In experiments on ZnSe (F-43m), the volume is 22.55 Å³/atom (diffraction). zinc-blende ZnSe was studied in PW91, where its atomic volume equals 23.6 Å3/atom.
Within PBE, Al3Cu in Pm-3m (remark: doubtful: it includes the strain energy of another functional's geometry) is found to have an enthalpy of mixing ΔH_mix with respect to pure Fm-3m copper and Fm-3m aluminum of -51.03 meV per atom.
When Mg2Si (Fm-3m) is measured, the band gap is 0.77 eV (extrapolated to 0 K). Within HSEsol, antifluorite magnesium silicide is found to have a calculated band gap of 0.52 eV.
Sn3Cu in No. 123 was studied in PBEsol, where its crystal density equals 7.857 g/cm3, its mean nearest-neighbour (NN) spacing equals 2.942 Å, its unit-cell parameter a equals 3.220 Å, its c equals 8.552 Å and its mean Sn-site bond distance (CN = 12) equals 3.230 Å.